First-principles data

1. tetragonal palladium thallium antimonide Pd5TlSb (space group No. 123): r²SCAN density of electronic states g(E) within roughly 0.2 eV on either side of the Fermi level 0.186 states/eV per atom
2. orthorhombic RuCo2IrRh2Al6 (space group No. 25): PET-OMat-S (machine-learned potential) bulk modulus K 191 GPa
3. tetragonal intermetallic Ta5Hf4Ni (space group No. 123): PET-OMat-S (machine-learned potential) elastic tensor component C44 49.50 GPa, Poisson's ratio (Voigt–Reuss–Hill average) 0.426, longitudinal wave velocity of the polycrystalline aggregate 3.389 km s⁻¹, speed of sound (shear waves, polycrystal) 1.213 km s⁻¹, Debye temperature ΘD from the average sound velocity 153.3 K
4. BaAg2SiO3Se (space group Cmm2), +2% biaxial strain in the (100) plane, other dimensions held: MS-B86bl calculated band gap 0.35 eV
5. monoclinic hafnium niobium nitride HfNb4N5 (space group No. 12): r²SCAN heat of formation -1.36 eV per atom
6. FeZn2 (space group I4/mmm), spins up-up-down: r²SCAN magnetization M 0.30 Bohr magnetons per atom
7. tetragonal WNbCN (space group No. 123): r²SCAN density of electronic states g(E) within roughly 0.4 eV on either side of the Fermi level 0.496 states/eV per atom
8. Ti5In3 (space group Cmmm): r²SCAN heat of formation -0.18 eV per atom
9. orthorhombic intermetallic Zr2Pt3 (space group No. 63): PET-MAD-S 1.6 (machine-learned potential) Voigt–Reuss–Hill shear modulus 50.90 GPa, VRH Young's modulus 135.4 GPa, Poisson's ratio (Voigt–Reuss–Hill average) 0.330, longitudinal wave velocity of the polycrystalline aggregate 3.773 km s⁻¹, speed of sound (shear waves, polycrystal) 1.900 km s⁻¹, Debye temperature ΘD from the average sound velocity 241.7 K
10. C7H7BrN2S (space group P-1): HSE06+D3 volume per atom 12.0 Å³ per atom; vs experiment: volume 11.90 Å³/atom (100 K, diffraction)
11. rammelsbergite (NiAs2) (space group Pnnm), +2.25% biaxial strain in the (001) plane: r²SCAN volume per atom 16.6 Å³ per atom; vs experiment: unstrained NiAs2 (Pnnm): volume 16.29 Å³/atom (diffraction)
12. Sb3S4 (space group P63/m): PET-OMAD-S (machine-learned potential) lowest ω_opt(Γ) (< 0 if imaginary) 52.87 cm⁻¹
13. orthorhombic CH4N2Se (space group No. 26): rVV10 calculated band gap 2.63 eV
14. zinc-blende CdSe (space group F-43m): r²SCAN direction-averaged hole mass mh (harmonic mean) 0.228 m₀; vs experiment: CdSe (P63mc): hole mass 0.6 m_e
15. tetragonal tantalum cobalt iridium silicide Ta2CoIrSi2 (space group No. 115): PBE0 calculated band gap 2.25 eV
16. trigonal Hf6CN2 (space group No. 162), -1% biaxial strain in the (10-10) plane: r²SCAN volume per atom 15.5 Å³ per atom